r²SCAN+D4 gives ordered CN2Te0.5S0.5 (P2_1/m) an atomic volume of 15.7 Å3/atom. r²SCAN+rVV10 gives WSe3Br6 (P-3) a formation energy of -0.33 eV per atom. r²SCAN+U predicts that Sr2MnO3Cl (P4/nmm) has an atomic volume of 15.8 Å3/atom. Experimentally, it has a volume of 15.54 Å³/atom (diffraction). DFT-r2SCAN predicts that LuMn4Ge2 (P4_2/mnm) has an atomic volume of 16.5 Å3/atom. DFT-PBE gives Ti3Sb (I4/mcm) a net spin moment of 0.00 μ_B/atom. DFT-r2SCAN gives NbB3 (R-3m) an atomic volume of 9.9 Å3/atom. r²SCAN+rVV10 predicts that KBaP (F-43m) has a calculated band gap of 1.44 eV. DFT-HSE06 predicts that CdInGaS4 (R3m) has a calculated direct gap E_g^dir of 1.39 eV. As measured, CdInGaS4 (phase not stated) has a smallest direct gap of 2.85 eV (single crystal, 77 K, optical absorption edge). DFT-r2SCAN gives Ti3Sn (Pm-3m) a density ρ of 5.91 g/cm³, an energy relative to competing phases of 41 meV per atom, an energy of cohesion of 4.63 eV per atom and an electronic density of states at the Fermi level N(E_F) of 0.84 per eV per atom. Experimentally, Ti3Sn (P63/mmc) has a density of 6 g/cm³. DFT-r2SCAN gives Al3O4F (Cmcm) a net spin moment of 0.00 μ_B/atom. DFT-r2SCAN predicts that cubic HfO2 (Fm-3m) has a formation energy of -3.76 eV per atom. Measurements on HfO2 (phase not stated) find a formation enthalpy of -1118 kJ/mol (298 K). r²SCAN+rVV10 gives Mn3ReO6 (P2_1/c) a density ρ of 7.15 g/cm³, an energy relative to competing phases of 100 meV per atom, an energy of cohesion of 5.44 eV per atom and an electronic density of states at the Fermi level N(E_F) of 0.15 per eV per atom. r²SCAN+rVV10 gives caesium tetrachloroaluminate (I-4) a density ρ of 2.86 g/cm³, an energy relative to competing phases of -50 meV per atom and an energy of cohesion of 3.77 eV per atom. DFT-r2SCAN gives MnC3S (C2/m) an atomic volume of 15.5 Å3/atom. DFT-r2SCAN predicts that calcium dioxide (Pa-3) has an atomic volume of 13.2 Å3/atom. r²SCAN+rVV10 predicts that ordered PdIBr0.5Cl0.5 (P1) has a formation energy of -0.38 eV per atom. DFT-PBE predicts that rutile zinc(II) fluoride (P4_2/mnm) has a net spin moment of 0.00 μ_B/atom. DFT-r2SCAN gives CsFe2(PO4)2 (I-4) an atomic volume of 19.4 Å3/atom. DFT-r2SCAN gives GdIr (Fm-3m) an atomic volume of 23.0 Å3/atom. DFT-PBEsol predicts that Li3Ti4C (R-3m) has a net spin moment of 0.00 μ_B/atom. DFT-r2SCAN gives CoSiSe (P2_1/c) an atomic volume of 14.9 Å3/atom. DFT-r2SCAN gives NaZn4Sb2As (R-3m) a net spin moment of 0.00 μ_B/atom. DFT-r2SCAN gives ScPdCuAu (P4/nmm) a density ρ of 10.65 g/cm³, an energy relative to competing phases of 83 meV per atom, an energy of cohesion of 4.45 eV per atom and an electronic density of states at the Fermi level N(E_F) of 0.26 per eV per atom. DFT-r2SCAN predicts that LaCo2 (P6/mmm) has a highest magnetic moment on any atom of 1.71 μ_B, a magnetization of 0.00 T, a magnitude of the spin polarization at the Fermi level of 0.0 % and a magnetic energy difference ΔE = E_other − E_FM (lowest-energy other order) of -58 meV per magnetic atom. HSEsol gives Li2CdGeSe4 (P-42m) a calculated band gap of 1.69 eV. In experiments on Li2CdGeSe4 (Pna21), the band gap is 2.5 eV (powder, diffuse reflectance). r²SCAN+rVV10 predicts that PaUO4Cl2 (P2_1/m) has a G of 33 GPa and a Young's modulus of elasticity of 83 GPa. r²SCAN+rVV10 predicts that AgTaS2 (P6_3mc) has a density ρ of 8.21 g/cm³, an energy of cohesion of 5.29 eV per atom and an electronic density of states at the Fermi level N(E_F) of 0.067 per eV per atom. DFT-r2SCAN predicts that TiIrP (P-62m) has an atomic volume of 13.9 Å3/atom. DFT-PBE gives NiAl2 (I4/mcm) a formation energy of -0.46 eV per atom. r²SCAN+D4 predicts that C7H4NCl (Pmm2) has a density ρ of 0.93 g/cm³. r²SCAN+U predicts that Ba8Co8O23 (P1) has an atomic volume of 13.7 Å3/atom. PBEsol, at 300 K with vibrations gives KAl(CO3)2 (R-3) a PBEsol volume at room temperature including vibrational effects of 11.60 Å3/atom.